Relaxed structures from a DFT study of Re on Si's site in Si2CN4 (Aea2)

They can include metastable forms and reference structures, such as a clean host or a free molecule. Learned potentials proposed many of the starting structures, and made any amorphous part.

A periodic cell (C24N96ReSi47, charge -3), relaxed in r2SCAN with forces of up to 0.16 eV/Å left:
168
Lattice="0 -13.9259 0 0 0 -14.5487 10.9346 -6.963 -7.2743" pbc="T T T"
N 10.84 -8.009 -21.509
C 10.648 -20.681 -21.408
N 10.525 -19.504 -21.278
Si 7.727 -18.018 -19.468
Si 8.751 -9.728 -19.388
Si 10.517 -16.635 -19.299
N 7.962 -5.747 -19.159
C 8.188 -6.927 -19.147
N 8.371 -8.12 -19.045
C 10.898 -13.901 -18.87
N 8.932 -17.117 -18.64
N 7.543 -10.734 -18.637
N 10.253 -10.131 -18.638
N 10.712 -15.051 -18.536
Si 8.749 -16.804 -16.972
Si 7.696 -11.156 -16.98
Si 4.973 -9.804 -16.95
Si 10.415 -9.825 -16.963
Si 5.986 -4.148 -17.04
N 8.069 -12.795 -16.77
N 5.449 -8.184 -16.752
C 5.495 -6.978 -16.805
N 5.545 -5.77 -16.81
C 8.194 -13.997 -16.722
N 8.304 -15.194 -16.61
N 10.792 -8.21 -16.64
N 7.502 -17.786 -16.266
N 4.778 -3.161 -16.277
N 10.247 -17.188 -16.186
N 6.19 -10.794 -16.206
N 8.909 -10.208 -16.205
N 3.466 -10.105 -16.195
Si 7.622 -18.155 -14.597
Si 4.912 -16.777 -14.592
Si 2.166 -4.119 -14.565
Si 10.382 -16.827 -14.521
Si 6.04 -11.16 -14.528
Si 8.751 -9.862 -14.531
Si 3.348 -9.721 -14.506
N 5.328 -15.172 -14.282
N 10.703 -15.178 -14.255
C 5.501 -13.981 -14.318
C 10.905 -13.991 -14.293
N 5.691 -12.794 -14.291
Re 0.144 -9.718 -14.304
N 8.336 -8.247 -14.262
N 0.262 -8.053 -14.264
N 3.341 -8.015 -14.327
C 8.149 -7.057 -14.33
C 2.91 -6.888 -14.337
N 7.955 -5.869 -14.34
N 2.554 -5.734 -14.299
N 6.096 -17.796 -13.87
N 8.849 -17.22 -13.838
N 7.567 -10.856 -13.775
N 2.098 -10.526 -13.759
N 4.864 -10.19 -13.76
N 10.274 -10.191 -13.795
N 0.665 -3.727 -13.815
N 3.4 -3.155 -13.831
Si 8.659 -16.858 -12.166
Si 2.177 -11.06 -12.175
Si 0.505 -4.155 -12.159
Si 5.904 -4.236 -12.198
Si 3.225 -2.804 -12.154
Si 7.716 -11.211 -12.091
Si 4.984 -9.878 -12.076
Si 10.411 -9.804 -12.119
N 8.15 -15.24 -12.006
C 2.707 -13.918 -11.97
N 2.551 -12.729 -12.024
N 5.432 -5.847 -11.971
C 8.141 -14.039 -11.927
N 10.725 -8.166 -11.889
C 5.42 -7.054 -11.901
C 10.932 -6.976 -11.879
N 0.137 -5.766 -11.854
N 2.884 -15.113 -11.844
N 8.114 -12.833 -11.809
N 5.405 -8.254 -11.768
N 7.431 -17.87 -11.485
N 10.172 -17.145 -11.428
N 8.912 -10.205 -11.359
N 2.027 -3.799 -11.399
N 4.741 -3.218 -11.421
N 6.202 -10.861 -11.335
N 0.755 -10.742 -11.253
N 3.482 -10.235 -11.319
N 10.471 -14.955 -9.906
Si 7.579 -18.126 -9.793
Si 4.893 -16.797 -9.743
Si 10.294 -16.67 -9.723
Si 3.306 -9.855 -9.668
Si 8.748 -9.799 -9.685
Si 2.186 -4.203 -9.74
C 10.775 -13.824 -9.644
Si 0.584 -11.152 -9.635
Si 6.047 -11.172 -9.646
N 5.232 -15.162 -9.485
N 8.258 -8.202 -9.477
C 2.755 -7.025 -9.482
C 8.121 -7.005 -9.499
N 2.567 -5.832 -9.491
N 7.948 -5.816 -9.477
C 5.466 -13.982 -9.443
N 2.953 -8.212 -9.408
C 0.048 -0.055 -9.391
N 0.245 -12.793 -9.337
N 5.686 -12.799 -9.342
N 8.691 -17.042 -9.172
N 6.078 -17.786 -9.002
N 0.684 -3.861 -8.954
N 3.385 -3.225 -8.979
N 2.094 -10.791 -8.871
N 7.563 -10.797 -8.922
N 4.826 -10.191 -8.909
N 10.271 -10.039 -8.939
Si 8.727 -16.615 -7.469
N 7.922 -15.062 -7.335
Si 10.436 -9.571 -7.252
Si 0.544 -4.211 -7.274
Si 6.037 -4.14 -7.303
Si 3.256 -2.865 -7.305
Si 2.227 -11.138 -7.204
Si 7.739 -11.093 -7.23
Si 4.963 -9.795 -7.242
N 2.855 -15.163 -7.058
C 8.042 -13.881 -7.135
C 2.735 -13.964 -7.012
N 5.305 -8.157 -6.996
C 5.491 -6.965 -7.028
N 0.169 -5.836 -6.997
N 5.665 -5.773 -7
N 2.614 -12.767 -6.909
N 8.127 -12.692 -6.877
N 7.554 -17.663 -6.593
N 4.779 -3.192 -6.566
N 0.698 -10.784 -6.487
N 6.194 -10.741 -6.504
N 3.451 -10.162 -6.481
N 8.901 -10.046 -6.518
N 2.057 -3.838 -6.53
Si 4.942 -16.742 -4.895
Si 0.528 -11.103 -4.793
Si 6.037 -11.102 -4.837
Si 3.284 -9.811 -4.801
Si 2.211 -4.157 -4.839
N 5.272 -15.103 -4.661
C 5.479 -13.917 -4.644
N 0.2 -12.755 -4.555
N 5.68 -12.732 -4.567
N 2.964 -8.161 -4.561
C 2.766 -6.974 -4.585
N 2.578 -5.782 -4.56
N 6.183 -17.668 -4.152
N 2.057 -10.75 -4.065
N 4.808 -10.166 -4.075
N 0.707 -3.773 -4.095
N 3.43 -3.167 -4.129
Si 3.256 -2.756 -2.454
Si 0.517 -4.101 -2.4
Si 2.123 -11.004 -2.319
N 2.928 -15.044 -2.234
C 2.69 -13.853 -2.172
N 2.473 -12.673 -2.079
N 0.12 -5.704 -2.117
N 0.653 -10.488 -1.727
N 2.049 -3.731 -1.692

A periodic cell (C24N96ReSi47, charge -2, atomic moments summing to 0.9 μB), relaxed in r2SCAN:
168
Lattice="0 -13.9259 0 0 0 -14.5487 10.9346 -6.963 -7.2743" pbc="T T T"
N 10.703 -8.185 -21.48
N 10.185 -17.142 -21.169
Si 10.403 -16.834 -19.529
Si 7.648 -18.114 -19.419
Si 8.742 -9.819 -19.414
N 10.714 -15.17 -19.215
C 10.915 -13.985 -19.211
C 8.162 -7.01 -19.166
N 8.372 -8.197 -19.135
N 7.924 -5.83 -19.124
N 8.9 -17.189 -18.678
N 10.246 -10.193 -18.653
N 7.523 -10.776 -18.649
Si 8.75 -16.785 -17.017
Si 7.692 -11.129 -16.974
Si 4.984 -9.787 -16.992
Si 10.409 -9.796 -16.991
Si 5.991 -4.139 -16.973
N 8.388 -15.144 -16.79
C 8.231 -13.95 -16.778
N 5.448 -8.166 -16.813
C 5.527 -6.965 -16.779
N 8.076 -12.754 -16.706
N 10.786 -8.17 -16.741
N 5.616 -5.764 -16.692
N 7.509 -17.702 -16.226
N 10.247 -17.14 -16.227
N 6.188 -10.764 -16.224
N 3.483 -10.083 -16.24
N 8.901 -10.148 -16.224
N 4.766 -3.177 -16.232
Si 4.917 -16.722 -14.562
Si 3.306 -9.77 -14.555
Si 7.654 -18.062 -14.546
Si 10.395 -16.771 -14.549
Si 6.02 -11.091 -14.543
Si 8.744 -9.786 -14.547
Si 2.2 -4.139 -14.548
N 5.329 -15.102 -14.323
N 10.73 -15.127 -14.322
C 5.468 -13.903 -14.318
C 10.892 -13.934 -14.333
N 5.62 -12.71 -14.251
N 8.356 -8.161 -14.287
N 3.006 -8.113 -14.307
C 8.179 -6.968 -14.321
C 2.812 -6.929 -14.312
N 7.997 -5.777 -14.3
N 2.644 -5.733 -14.253
N 2.127 -10.738 -13.868
C 0.051 -0.072 -13.884
N 6.133 -17.695 -13.811
N 8.889 -17.131 -13.779
N 7.549 -10.775 -13.798
N 4.857 -10.073 -13.811
N 10.259 -10.131 -13.796
N 0.678 -3.826 -13.808
N 3.401 -3.131 -13.809
N 0.314 -12.862 -13.584
Si 2.196 -11.108 -12.23
Si 8.745 -16.783 -12.086
Si 7.679 -11.124 -12.116
Si 4.941 -9.772 -12.125
Si 10.415 -9.799 -12.108
Si 0.527 -4.203 -12.139
Si 5.96 -4.129 -12.137
Si 3.227 -2.787 -12.13
N 8.388 -15.139 -11.868
C 2.75 -13.896 -11.865
C 8.214 -13.948 -11.88
C 5.445 -6.952 -11.877
N 0.177 -5.827 -11.861
N 5.555 -5.75 -11.889
N 2.827 -15.106 -11.835
N 8.04 -12.753 -11.841
N 2.694 -12.697 -11.81
N 10.813 -8.193 -11.805
N 5.333 -8.15 -11.802
N 7.473 -17.721 -11.387
N 6.161 -10.751 -11.379
N 0.711 -10.733 -11.407
N 8.894 -10.152 -11.372
N 3.421 -10.129 -11.399
N 2.037 -3.802 -11.385
N 4.75 -3.148 -11.384
N 10.235 -17.173 -11.311
Si 7.603 -18.07 -9.704
Si 4.894 -16.735 -9.703
Si 0.544 -11.107 -9.749
Si 6.002 -11.104 -9.704
Si 3.26 -9.798 -9.728
Si 8.738 -9.774 -9.694
Si 2.189 -4.158 -9.71
Si 10.395 -16.827 -9.578
N 10.739 -15.149 -9.451
C 5.45 -13.922 -9.459
N 0.18 -12.744 -9.482
N 8.336 -8.156 -9.454
C 2.734 -6.974 -9.465
C 8.143 -6.966 -9.473
C 0.017 -0.011 -9.51
N 5.267 -15.113 -9.421
C 10.922 -13.961 -9.441
N 5.633 -12.732 -9.434
N 2.895 -8.167 -9.428
N 2.575 -5.778 -9.433
N 7.901 -5.786 -9.444
N 6.077 -17.732 -8.961
N 8.749 -17.041 -8.985
N 7.514 -10.75 -8.956
N 2.039 -10.747 -8.954
N 4.771 -10.152 -8.951
N 0.679 -3.803 -8.951
N 3.381 -3.168 -8.952
N 10.245 -10.147 -8.944
Si 8.68 -16.781 -7.281
Si 2.184 -11.109 -7.277
Si 7.672 -11.142 -7.288
Si 4.924 -9.813 -7.269
Si 10.404 -9.767 -7.259
Si 0.518 -4.158 -7.276
Si 5.944 -4.168 -7.286
Si 3.23 -2.832 -7.27
N 8.182 -15.172 -6.98
N 2.829 -15.141 -6.991
C 8.108 -13.974 -7.045
C 2.681 -13.944 -7.046
N 2.529 -12.751 -7.046
N 8.017 -12.769 -7.048
N 5.275 -8.182 -6.994
C 5.401 -6.984 -7.041
N 0.11 -5.775 -7.014
N 5.514 -5.784 -7.024
N 7.454 -17.773 -6.54
N 6.158 -10.767 -6.535
N 0.699 -10.715 -6.495
N 3.421 -10.19 -6.506
N 8.887 -10.201 -6.527
N 2.034 -3.828 -6.523
N 4.746 -3.181 -6.527
Si 6.017 -11.136 -4.862
Si 4.908 -16.77 -4.849
N 0.158 -12.774 -4.768
Si 0.535 -11.126 -4.811
Si 3.254 -9.854 -4.815
Si 2.186 -4.197 -4.845
C 0.017 -0.035 -4.654
N 5.222 -15.137 -4.556
C 5.459 -13.956 -4.625
N 5.698 -12.778 -4.64
N 2.898 -8.213 -4.578
C 2.727 -7.022 -4.616
N 2.559 -5.826 -4.602
N 6.144 -17.713 -4.101
N 4.796 -10.188 -4.109
N 0.673 -3.843 -4.095
N 3.403 -3.23 -4.101
N 2.042 -10.802 -4.04
N 3.156 -12.744 -2.423
Si 0.515 -4.179 -2.405
Si 3.242 -2.829 -2.43
C 2.999 -13.937 -2.312
Si 2.316 -11.22 -2.332
N 2.871 -15.135 -2.169
N 0.162 -5.799 -2.112
N 0.01 -12.631 -1.786
N 2.037 -3.8 -1.678
Re 0.508 -11.426 -0.711

A periodic cell (C24N96ReSi47, atomic moments summing to 0.9 μB), relaxed in r2SCAN:
168
Lattice="0 -13.9259 0 0 0 -14.5487 10.9346 -6.963 -7.2743" pbc="T T T"
N 10.902 -8.35 -21.535
N 10.114 -16.841 -20.989
Si 7.646 -18.071 -19.375
Si 8.745 -9.78 -19.425
Si 10.324 -16.647 -19.3
N 8.366 -8.15 -19.215
C 8.202 -6.956 -19.184
N 8.042 -5.764 -19.098
C 10.897 -13.882 -18.974
N 10.661 -15.06 -18.867
N 7.533 -10.746 -18.666
N 10.26 -10.115 -18.665
N 8.822 -17.086 -18.591
Si 7.703 -11.121 -16.994
Si 4.976 -9.812 -17.01
Si 10.416 -9.764 -16.984
Si 5.972 -4.178 -16.959
Si 8.679 -16.753 -16.917
C 10.926 -20.868 -16.764
N 8.118 -12.741 -16.75
C 8.189 -13.944 -16.705
N 5.384 -8.198 -16.737
N 10.78 -8.138 -16.717
C 5.479 -6.997 -16.747
N 5.577 -5.797 -16.694
N 8.261 -15.144 -16.598
N 6.18 -10.791 -16.251
N 3.462 -10.164 -16.272
N 7.484 -17.761 -16.198
N 10.223 -17.096 -16.216
N 8.902 -10.134 -16.238
N 4.764 -3.2 -16.213
Si 6.022 -11.129 -14.57
Si 3.299 -9.794 -14.606
Si 8.745 -9.795 -14.556
Si 7.649 -18.098 -14.523
Si 4.925 -16.754 -14.542
Si 10.388 -16.752 -14.538
Re 0.305 -11.264 -14.477
Si 2.23 -4.193 -14.534
N 2.945 -8.164 -14.371
N 5.317 -15.135 -14.285
N 10.757 -15.128 -14.255
C 5.483 -13.942 -14.315
C 10.93 -13.936 -14.317
N 5.651 -12.749 -14.283
N 8.363 -8.177 -14.273
C 2.821 -6.97 -14.329
C 8.193 -6.984 -14.284
N 2.713 -5.774 -14.224
N 8.024 -5.791 -14.232
N 6.132 -17.731 -13.787
N 8.871 -17.119 -13.793
N 7.534 -10.775 -13.816
N 2.091 -10.727 -13.83
N 4.807 -10.151 -13.835
N 10.256 -10.153 -13.802
N 0.693 -3.932 -13.794
N 3.401 -3.155 -13.798
Si 2.17 -11.085 -12.157
Si 4.932 -9.8 -12.155
Si 8.731 -16.768 -12.113
Si 7.675 -11.129 -12.137
Si 10.417 -9.812 -12.122
Si 5.985 -4.161 -12.113
Si 0.551 -4.143 -12.097
Si 3.278 -2.792 -12.121
C 2.703 -13.908 -11.894
C 8.207 -13.948 -11.874
N 8.047 -12.753 -11.861
N 2.45 -12.73 -11.885
N 5.306 -8.173 -11.883
C 5.452 -6.977 -11.892
N 2.954 -15.086 -11.844
N 8.368 -15.142 -11.823
N 10.813 -8.196 -11.838
N 5.596 -5.781 -11.84
N 0.195 -5.743 -11.726
N 7.506 -17.737 -11.37
N 10.251 -17.139 -11.389
N 6.154 -10.762 -11.403
N 0.649 -10.695 -11.402
N 3.419 -10.158 -11.395
N 8.893 -10.158 -11.386
N 2.058 -3.747 -11.368
N 4.783 -3.18 -11.365
Si 7.653 -18.128 -9.7
Si 10.422 -16.848 -9.696
Si 4.941 -16.747 -9.69
Si 0.508 -11.081 -9.718
Si 5.996 -11.112 -9.726
Si 3.264 -9.781 -9.725
Si 8.761 -9.825 -9.705
Si 2.212 -4.132 -9.699
C 5.469 -13.93 -9.471
N 0.136 -12.709 -9.478
N 2.918 -8.147 -9.47
C 2.746 -6.955 -9.488
C 8.223 -7.018 -9.462
N 7.931 -5.851 -9.494
N 2.57 -5.763 -9.451
N 5.301 -15.121 -9.434
N 5.637 -12.736 -9.445
N 8.516 -8.186 -9.372
N 10.773 -15.23 -9.342
N 2.026 -10.724 -8.974
N 7.505 -10.746 -8.97
N 10.249 -10.289 -8.956
N 4.776 -10.151 -8.977
N 0.696 -3.77 -8.956
N 6.156 -17.715 -8.935
N 8.91 -17.223 -8.931
N 3.428 -3.178 -8.94
Si 8.627 -16.693 -7.307
N 8.026 -15.121 -7.285
Si 2.196 -11.099 -7.302
Si 7.659 -11.114 -7.298
Si 10.424 -9.948 -7.287
Si 4.941 -9.788 -7.304
Si 0.536 -4.151 -7.286
Si 5.979 -4.151 -7.258
Si 3.263 -2.813 -7.267
C 8.051 -13.922 -7.17
N 10.379 -19.92 -7.146
C 2.731 -13.922 -7.062
N 2.578 -12.727 -7.065
C 10.641 -7.181 -7.082
C 5.468 -6.97 -7.05
N 2.885 -15.116 -7.001
N 8.062 -12.727 -7.014
N 5.335 -8.168 -7.046
N 0.169 -5.78 -7.044
N 5.603 -5.774 -6.994
N 3.424 -10.134 -6.562
N 7.489 -17.712 -6.502
N 0.682 -10.761 -6.54
N 6.152 -10.76 -6.548
N 8.896 -10.182 -6.542
N 2.047 -3.791 -6.532
N 4.77 -3.175 -6.508
Si 0.546 -11.135 -4.864
Si 6.024 -11.126 -4.874
Si 3.286 -9.8 -4.881
Si 2.205 -4.172 -4.862
Si 4.917 -16.756 -4.828
C 5.483 -13.946 -4.606
N 0.182 -12.767 -4.606
N 5.684 -12.758 -4.61
N 2.91 -8.182 -4.577
C 2.757 -6.987 -4.629
N 2.608 -5.792 -4.619
C 0.028 -0.036 -4.615
N 5.288 -15.134 -4.54
N 2.088 -10.799 -4.157
N 6.125 -17.738 -4.084
N 4.804 -10.164 -4.136
N 0.686 -3.848 -4.107
N 3.399 -3.195 -4.09
Si 2.284 -11.167 -2.485
Si 0.55 -4.256 -2.441
Si 3.243 -2.866 -2.409
C 2.778 -13.981 -2.198
N 2.732 -12.776 -2.221
C 0.031 -7.081 -2.173
N 0.227 -5.893 -2.216
N 2.825 -15.183 -2.107
N 0.751 -10.866 -1.799
N 2.049 -3.869 -1.67

A periodic cell (C24N96ReSi47, charge +2, atomic moments summing to 0.9 μB), relaxed in r2SCAN:
168
Lattice="0 -13.9259 0 0 0 -14.5487 10.9346 -6.963 -7.2743" pbc="T T T"
N 10.837 -8.307 -21.554
C 10.756 -7.132 -21.645
N 10.173 -16.974 -21.007
Si 7.661 -18.076 -19.382
Si 8.736 -9.788 -19.395
Si 10.378 -16.696 -19.28
N 8.37 -8.155 -19.178
C 8.215 -6.961 -19.174
N 8.079 -5.763 -19.126
N 10.807 -15.11 -19.042
N 7.517 -10.751 -18.654
N 10.26 -10.13 -18.656
N 8.862 -17.09 -18.619
Si 7.681 -11.114 -16.979
Si 4.967 -9.774 -16.996
Si 10.412 -9.785 -16.971
Si 5.995 -4.152 -16.968
Si 8.709 -16.744 -16.936
N 8.337 -15.127 -16.663
C 8.192 -13.931 -16.713
N 8.049 -12.736 -16.705
N 5.291 -8.158 -16.678
N 10.779 -8.161 -16.706
C 5.452 -6.963 -16.724
C 10.933 -6.969 -16.733
N 5.604 -5.77 -16.701
N 7.508 -17.735 -16.215
N 10.247 -17.098 -16.23
N 6.163 -10.753 -16.235
N 3.438 -10.159 -16.246
N 8.896 -10.143 -16.232
N 4.786 -3.173 -16.22
Si 10.407 -16.739 -14.551
Re 0.432 -11.181 -14.558
Si 6.019 -11.121 -14.56
Si 8.742 -9.784 -14.555
Si 3.334 -9.736 -14.591
Si 7.669 -18.089 -14.541
Si 4.947 -16.744 -14.543
Si 2.233 -4.157 -14.548
N 5.309 -15.121 -14.271
N 10.79 -15.124 -14.274
C 5.47 -13.928 -14.306
N 5.617 -12.731 -14.28
N 2.847 -8.174 -14.288
N 8.362 -8.166 -14.275
C 2.754 -6.969 -14.323
C 8.207 -6.972 -14.298
N 2.647 -5.776 -14.299
N 8.051 -5.777 -14.257
N 6.157 -17.719 -13.794
N 8.885 -17.099 -13.814
N 7.524 -10.757 -13.807
N 2.073 -10.722 -13.794
N 4.792 -10.143 -13.81
N 10.257 -10.143 -13.806
N 0.703 -3.884 -13.788
N 3.425 -3.175 -13.794
Si 8.724 -16.738 -12.147
Si 2.221 -11.117 -12.065
Si 7.676 -11.11 -12.131
Si 4.95 -9.775 -12.128
Si 10.411 -9.785 -12.134
Si 0.552 -4.145 -12.092
Si 6.004 -4.147 -12.12
Si 3.285 -2.83 -12.116
N 2.903 -15.124 -11.859
C 2.735 -13.939 -11.917
C 8.212 -13.926 -11.877
N 2.548 -12.744 -11.945
N 8.052 -12.733 -11.854
N 5.303 -8.154 -11.871
N 10.793 -8.161 -11.856
C 5.466 -6.959 -11.885
N 8.378 -15.121 -11.826
C 0.017 -6.948 -11.799
N 0.17 -5.76 -11.775
N 5.625 -5.767 -11.838
N 7.526 -17.716 -11.377
N 10.257 -17.093 -11.409
N 0.671 -10.773 -11.391
N 6.155 -10.751 -11.388
N 3.424 -10.132 -11.378
N 8.894 -10.137 -11.382
N 2.065 -3.783 -11.365
N 4.796 -3.171 -11.369
Si 10.362 -16.695 -9.766
Si 7.665 -18.101 -9.711
Si 4.95 -16.731 -9.694
Si 0.522 -11.121 -9.684
Si 5.992 -11.1 -9.711
Si 3.263 -9.763 -9.693
Si 8.745 -9.795 -9.707
Si 2.221 -4.136 -9.685
C 5.473 -13.915 -9.459
C 2.742 -6.952 -9.455
C 8.239 -6.98 -9.454
N 8.022 -5.795 -9.45
N 5.325 -15.11 -9.43
N 10.811 -15.145 -9.36
N 0.153 -12.736 -9.434
N 5.624 -12.719 -9.426
N 8.481 -8.159 -9.384
N 2.878 -8.15 -9.433
N 2.603 -5.757 -9.421
N 2.045 -10.752 -8.968
N 7.502 -10.723 -8.959
N 10.247 -10.226 -8.951
N 4.778 -10.128 -8.963
N 0.698 -3.788 -8.954
N 6.176 -17.697 -8.943
N 8.925 -17.158 -8.936
N 3.436 -3.163 -8.947
Si 8.63 -16.693 -7.301
Si 2.207 -11.11 -7.288
Si 7.638 -11.082 -7.289
Si 10.397 -9.96 -7.277
Si 4.93 -9.767 -7.288
Si 0.541 -4.149 -7.278
Si 5.99 -4.148 -7.271
Si 3.272 -2.807 -7.271
N 10.639 -19.835 -7.184
N 8.246 -15.097 -7.092
C 8.133 -13.895 -7.087
N 2.896 -15.114 -6.994
C 2.744 -13.92 -7.034
N 2.593 -12.724 -7.01
N 8.024 -12.705 -7.028
N 5.309 -8.151 -7.011
C 0.013 -6.966 -7.034
C 5.465 -6.957 -7.038
N 0.172 -5.772 -7.006
N 5.625 -5.764 -7.001
N 7.516 -17.718 -6.516
N 0.685 -10.765 -6.542
N 6.141 -10.737 -6.531
N 8.887 -10.172 -6.522
N 3.414 -10.122 -6.548
N 2.057 -3.786 -6.534
N 4.789 -3.167 -6.524
Si 0.537 -11.128 -4.873
Si 6.001 -11.11 -4.857
Si 3.276 -9.766 -4.876
Si 2.214 -4.149 -4.864
Si 4.941 -16.74 -4.847
N 5.319 -15.121 -4.564
C 5.468 -13.925 -4.608
N 5.614 -12.728 -4.587
N 2.86 -8.166 -4.564
C 2.728 -6.967 -4.611
N 2.588 -5.772 -4.585
C 0.005 -0.004 -4.599
N 0.154 -12.732 -4.539
N 6.15 -17.722 -4.096
N 2.078 -10.788 -4.14
N 4.786 -10.13 -4.116
N 0.696 -3.793 -4.111
N 3.425 -3.179 -4.103
Si 2.297 -11.156 -2.496
Si 0.563 -4.164 -2.448
Si 3.279 -2.838 -2.43
N 2.884 -15.128 -2.173
C 0.052 -6.985 -2.173
N 0.235 -5.803 -2.179
C 2.7 -13.947 -2.148
N 2.485 -12.755 -2.034
N 0.721 -10.734 -1.778
N 2.056 -3.788 -1.671

A periodic cell (C24N96ReSi47, charge -1), relaxed in r2SCAN with forces of up to 0.25 eV/Å left:
168
Lattice="0 -13.9259 0 0 0 -14.5487 10.9346 -6.963 -7.2743" pbc="T T T"
N 10.887 -8.334 -21.428
N 10.081 -16.698 -20.965
Si 7.649 -18.061 -19.363
Si 8.755 -9.771 -19.431
Si 10.304 -16.583 -19.293
N 8.361 -8.145 -19.2
C 8.204 -6.95 -19.177
N 8.037 -5.758 -19.089
C 10.891 -13.85 -18.912
N 10.589 -15.008 -18.749
N 7.545 -10.741 -18.668
N 10.261 -10.116 -18.657
N 6.123 -17.732 -18.62
N 8.813 -17.072 -18.572
Si 7.713 -11.11 -16.994
Si 4.994 -9.802 -17.021
Si 10.419 -9.749 -16.982
Si 8.674 -16.738 -16.903
Si 5.971 -4.165 -16.944
C 10.929 -20.848 -16.782
N 5.429 -8.188 -16.779
C 5.504 -6.986 -16.753
C 8.194 -13.932 -16.687
N 8.139 -12.729 -16.749
N 10.783 -8.119 -16.725
N 5.587 -5.785 -16.67
N 8.251 -15.131 -16.565
N 3.486 -10.144 -16.286
N 7.481 -17.743 -16.178
N 10.214 -17.091 -16.201
N 6.195 -10.778 -16.247
N 8.909 -10.121 -16.23
N 4.762 -3.188 -16.201
Si 6.027 -11.11 -14.567
Si 3.311 -9.776 -14.619
Si 7.646 -18.085 -14.506
Si 4.93 -16.737 -14.533
Si 10.385 -16.747 -14.526
Re 0.257 -11.191 -14.458
Si 8.752 -9.785 -14.548
Si 2.237 -4.169 -14.518
N 3.035 -8.117 -14.427
N 5.355 -15.123 -14.286
C 5.5 -13.927 -14.315
C 10.924 -13.927 -14.313
N 5.655 -12.733 -14.284
N 8.372 -8.165 -14.261
C 8.194 -6.973 -14.273
C 2.873 -6.933 -14.339
N 10.747 -15.118 -14.25
N 8.018 -5.782 -14.223
N 2.742 -5.74 -14.192
N 6.13 -17.722 -13.77
N 8.87 -17.109 -13.776
N 7.543 -10.767 -13.809
N 2.105 -10.662 -13.841
N 4.824 -10.126 -13.833
N 10.26 -10.146 -13.79
N 0.696 -3.918 -13.792
N 3.405 -3.116 -13.786
Si 2.134 -11.035 -12.196
Si 4.927 -9.792 -12.151
Si 8.74 -16.762 -12.092
Si 7.679 -11.116 -12.13
Si 10.425 -9.808 -12.108
Si 0.565 -4.122 -12.097
Si 5.987 -4.148 -12.095
Si 3.283 -2.74 -12.111
C 2.695 -13.86 -11.905
C 8.207 -13.938 -11.868
N 2.389 -12.696 -11.915
N 8.041 -12.743 -11.854
N 5.297 -8.163 -11.861
C 5.453 -6.968 -11.877
N 8.372 -15.13 -11.823
N 3.003 -15.028 -11.83
N 10.821 -8.194 -11.818
N 5.608 -5.772 -11.83
N 0.26 -5.728 -11.715
N 7.509 -17.723 -11.353
N 10.252 -17.138 -11.37
N 6.158 -10.751 -11.399
N 0.641 -10.622 -11.393
N 3.418 -10.156 -11.391
N 8.896 -10.146 -11.379
N 2.062 -3.695 -11.36
N 4.785 -3.163 -11.355
Si 7.663 -18.112 -9.682
Si 10.456 -16.873 -9.658
Si 4.947 -16.736 -9.68
Si 0.508 -11.051 -9.726
Si 5.997 -11.102 -9.725
Si 3.264 -9.765 -9.729
Si 8.766 -9.818 -9.695
Si 2.218 -4.106 -9.698
C 5.467 -13.918 -9.469
N 0.139 -12.689 -9.506
N 2.917 -8.127 -9.472
C 8.21 -7.01 -9.457
C 2.754 -6.933 -9.499
N 7.932 -5.84 -9.49
N 2.593 -5.737 -9.471
N 10.781 -15.227 -9.351
N 5.314 -15.111 -9.431
N 5.617 -12.721 -9.442
N 8.473 -8.186 -9.374
N 7.511 -10.753 -8.975
N 2.025 -10.703 -8.97
N 4.784 -10.127 -8.982
N 6.159 -17.707 -8.924
N 8.91 -17.204 -8.914
N 10.253 -10.258 -8.946
N 0.701 -3.754 -8.949
N 3.435 -3.161 -8.925
Si 8.615 -16.659 -7.29
N 7.906 -15.117 -7.33
Si 2.193 -11.084 -7.3
Si 7.672 -11.113 -7.301
Si 10.436 -9.892 -7.271
Si 4.948 -9.777 -7.306
Si 0.538 -4.142 -7.28
Si 3.261 -2.802 -7.252
N 10.415 -19.906 -7.23
C 7.994 -13.922 -7.192
Si 5.983 -4.138 -7.246
C 2.725 -13.91 -7.056
N 2.575 -12.715 -7.072
C 10.638 -7.155 -7.093
N 2.875 -15.106 -6.985
N 8.062 -12.73 -7.014
N 5.338 -8.156 -7.038
C 5.467 -6.958 -7.043
N 0.169 -5.772 -7.044
N 5.594 -5.76 -6.986
N 6.162 -10.753 -6.558
N 3.431 -10.125 -6.568
N 7.488 -17.706 -6.488
N 0.682 -10.749 -6.531
N 8.898 -10.182 -6.543
N 2.046 -3.785 -6.518
N 4.771 -3.163 -6.497
Si 6.039 -11.121 -4.882
Si 3.296 -9.801 -4.885
Si 4.916 -16.75 -4.814
Si 0.553 -11.124 -4.847
Si 2.206 -4.171 -4.846
C 5.491 -13.939 -4.604
N 0.187 -12.766 -4.636
N 5.707 -12.755 -4.628
N 2.93 -8.178 -4.587
C 2.768 -6.985 -4.627
N 2.613 -5.79 -4.61
C 0.034 -0.033 -4.616
N 5.274 -15.125 -4.515
N 2.103 -10.795 -4.169
N 4.818 -10.163 -4.146
N 0.683 -3.855 -4.095
N 3.399 -3.191 -4.079
Si 2.299 -11.158 -2.487
Si 0.546 -4.247 -2.418
Si 3.238 -2.846 -2.398
N 2.839 -12.759 -2.279
C 2.822 -13.962 -2.219
C 0.027 -7.077 -2.156
N 0.207 -5.881 -2.179
N 2.818 -15.167 -2.104
N 0.778 -10.892 -1.84
N 2.05 -3.854 -1.657
